DFT results

Crystal  Case  Functional  Volume per atom [Å^3/atom]  observed
alpha-Sn  under 6 GPa  DFT (PBEsol)  31.3  Sn (Fd-3m) at ambient pressure: volume = 34.19 Å³/atom (diffraction)